Computed values

[GW (G₀W₀@r2SCAN)] PbBiO2Cl (Cmcm): calculated minimum direct band gap = 3.51 eV, Z(VBM) = 0.77, Z_CBM = 0.83, calculated band-gap energy (incl. SOC) = 3.30 eV, calculated smallest same-k valence-to-conduction gap with SOC = 3.34 eV [expt.: optical gap = 2.45 eV (at an unstated temperature, by diffuse reflectance, on a powder)]
[HSE06] C16H12CoN6S2 (C2/c): calculated minimum direct band gap = 3.33 eV
[r2SCAN+U] Cs2Fe2O(PO4)2 (P-1): calculated minimum direct band gap = 3.18 eV
[HSE06] RbSrMnCl5 (C2/c): calculated minimum direct band gap = 5.57 eV